DFT results

Q: What does r²SCAN give for Ge3Si (P-4m2)?
A: The calculated band gap is 0.64 eV.

Q: What does r2SCAN+rVV10 give for Cu substituting for Zn in ZnSiN2 (R3m) (1 in 7)?
A: The net spin moment of the cell is 1 μB and the largest spin moment on one atom is 0.369 μB.

Task: estimate the GGA-PBEsol result for MnZnF$_{2}$Cl$_{2}$ (#65).
Answer: calculated band gap 0.74 eV

Task: estimate the GGA-PBEsol result for a (110) slab of NiAl (thickness of about 14 Å, with substitution of the outermost Al by Fe).
Answer: density of states within about 0.2 eV of the Fermi level 0.670 states/eV per atom, spin polarisation near the Fermi level -37.87 % and largest spin moment on one atom 2.992 μB

Q: What does r²SCAN give for Pb2Si2Ge3C (Fmm2) (remark: doubtful: it includes the strain energy of another functional's geometry)?
A: The energy of mixing from PbSiGe2 and PbSiC2 in the P-4m2 structure is 105.8 meV/atom.

Task: estimate the PET-OMat-S (machine-learned potential) result for an ordered In$_{0.5}$Ga$_{0.5}$Sb(11-20) slab (#156) (8.9 Å slab).
Answer: surface energy 0.32 J/m2

Task: estimate the HSE06@PBE result for the (110) surface of zinc-blende SiGe (F-43m) (9.8 Å film, hydrogen-capped).
Answer: calculated smallest direct gap 1.670 eV

Q: What does MACE-MPA-0 (machine-learned potential) give for an ordered Sn$_{0.4}$Ge$_{0.6}$(100) slab (#12) (hydrogen-terminated film, 18.7 Å thick)?
A: The surface energy relative to the bulk and H2 molecules is 0.375 J/m².

Q: What does vdW-DF give for hcp Tc (P63/mmc)?
A: The density of states within about 0.2 eV of the Fermi level is 1.076 states/eV per atom and the mean Fermi velocity is 4.812 10⁵ m/s.

Q: What does r²SCAN give for Hf$_{2}$IrPtSi$_{2}$ (#26)?
A: The lattice constant a is 3.889 Å, the lattice constant b is 7.468 Å and the lattice constant c is 6.524 Å.

Task: estimate the DFT-LDA result for sulfur replacing selenium ($\mathrm{S_{Se}}$) (6-fold site) in Bi$_{3}$Se$_{4}$ (#166) (doped with 25% sulfur) (remark: doubtful).
Answer: density of states within about 0.4 eV of the Fermi level 0.333 states/eV per atom

Q: What does MACE-MPA-0+D3(BJ) (machine-learned potential) give for ordered Na$_{0.5}$Li$_{0.5}$NbO$_{3}$ (#146)?
A: The formation energy is -2.63 eV/atom.

Q: What does r²SCAN give for a neutral vacancy on the nitrogen sublattice ($\mathrm{V_{N}}$) in AlBN$_{2}$ (#115) (64-atom supercell at -1.2% (001) epitaxial strain)?
A: The net spin moment of the cell is 1 μB and the largest spin moment on one atom is 0.152 μB.

Task: estimate the HSE03 result for a nanosheet of I-Cu$_{2}$WS$_{4}$ (number of layers: 1).
Answer: calculated band gap 2.31 eV
In experiments on bulk Cu2WS4 (I-42m), the band gap is 2.1 eV (powder, diffuse reflectance).

Task: estimate the GGA-PBEsol result for a Li$_{2}$NbBiO$_{6}$(11-20) slab (#148) (5.2 Å slab).
Answer: mean distance to the nearest neighbour 1.940 Å, distance between the film's outermost nuclei 4.718 Å and shortest distance between two atoms 1.762 Å

Task: estimate the HSEsol result for a Li$_{3}$Sb(110) slab (#225) (18.5 Å slab).
Answer: calculated smallest direct gap 1.521 eV
Experimentally, Li3Sb (Fm-3m) has a smallest direct gap of 3.1 eV (film, optical).

Q: What does HSE give for the (100) surface of PbSbO2Cl (Cmcm) (5.7 Å film)?
A: The electron affinity is 4.04 eV.

Q: What does WC give for CuNi2I6 (C2/m) (remark: not the ground state)?
A: The net magnetic moment is 0.39 μB/atom.

Q: What does GGA-PBE give for a LaNiZn(10-10) slab (#189) (6.2 Å slab) (remark: doubtful: it includes the strain energy of another functional's geometry)?
A: The surface energy is 1.40 J/m2.

Q: What does MACE-MPA-0 (machine-learned potential) give for a neutral vacancy on the oxygen sublattice ($\mathrm{V_{O}}$) in ZrSiO (#129) (relative to the pure elements, supercell of 24 atoms)?
A: The formation energy is 5.61 eV.

Q: What does r2SCAN+SOC give for SnCdSeTe (#160)?
A: The density of states within about 0.4 eV of the Fermi level is 0.123 states/eV per atom.

Task: estimate the GGA-PBE result for the (100) surface of VCo2NiSi2 (Pmn21) (3.6 Å film).
Answer: density of states within about 0.2 eV of the Fermi level 0.867 states/eV per atom

Task: estimate the PET-OMat-S (machine-learned potential) result for a neutral F vacancy in AlF3 (Pm-3m) (32-atom cell, Al-rich).
Answer: formation energy 2.11 eV

Task: estimate the MACE-MPA-0 (machine-learned potential) result for InAl$_{2}$AsSb$_{2}$ (#119).
Answer: volume 29.3 Å³/atom

Q: What does RPBE give for a monoclinic InGaO$_{3}$(100) slab (12.7 Å slab)?
A: The ionization energy is 6.51 eV.

Q: What does LDA+U give for Bi substituting for Co in CoF2 (P42/mnm) (1 in 8) (remark: doubtful: the moment doesn't fit the electron count, so bands are partly filled on this k-mesh)?
A: The net spin moment of the cell is 2.553 μB and the largest spin moment on one atom is 2.697 μB.

Task: estimate the TPSS result for a NbP(110) slab (#109) (5.9 Å slab).
Answer: work function 3.69 eV

Task: estimate the GGA-PBE result for Sr2HfZrO6 (C2/m).
Answer: mean electron effective mass 0.62 m_e

Q: What does HSE give for Zr4Co4BiSb3 (P-43m)?
A: The calculated band gap is 1.47 eV.

Q: What does r²SCAN give for an AlN(10-10) slab (10.8 Å slab)?
A: The mean distance to the nearest neighbour is 1.834 Å, the distance between the film's outermost nuclei is 8.865 Å and the shortest distance between two atoms is 1.761 Å.

Q: What does DFT-LDA give for the (101) surface of Zr2Ir (I4/mcm) (8.5 Å film)?
A: The work function is 3.46 eV.

Q: What does r²SCAN give for ordered Ge$_{0.2}$Sn$_{0.8}$ (#12)?
A: The density of states within about 0.4 eV of the Fermi level is 0.070 states/eV per atom.